First-principles data

4H-SnS2 [P63mc], sheet, 1 layer | HSEsol | calculated band-gap energy: 2.35 eV [lab value: bulk SnS2 (4-layer polytype, P63mc): band gap = 2.22 eV (optical absorption)]
Sb2Te3 [Pnma, No. 62], two-dimensional crystal, 2 layers | PBE+D3(BJ) | calculated band-gap energy: 0.53 eV [lab value: bulk Sb2Te3 (rhombohedral, R-3m): band gap = 0.3 eV]
Ta4WC5 [I4/m], (100) surface, 7.1 Å film | PBE | calculated band-gap energy: 0.00 eV
Te [P3121], (0001) surface, 8.0 Å film | HSE06 | calculated band-gap energy: 0.00 eV [lab value: bulk Te (P3121): band gap = 0.33 eV (0 K)]
Zn8Se2Te5S [Pm, No. 6] | HSE06+D3(BJ) | calculated band-gap energy: 1.52 eV
hexagonal MoTe2, two-dimensional crystal, 4 layers | HSE06 | calculated band-gap energy: 1.26 eV [lab value: MoTe2 (P63/mmc): optical gap = 1.1 eV (nanostructure, 1 layer, absorption spectrum)]
ZrHfN2(100) slab [Pmmn, No. 59], 9.4 Å film | r2SCAN | calculated band-gap energy: 0.00 eV
Ge2CSi3N8 [Pm, No. 6] | r2SCAN | calculated band-gap energy: 1.89 eV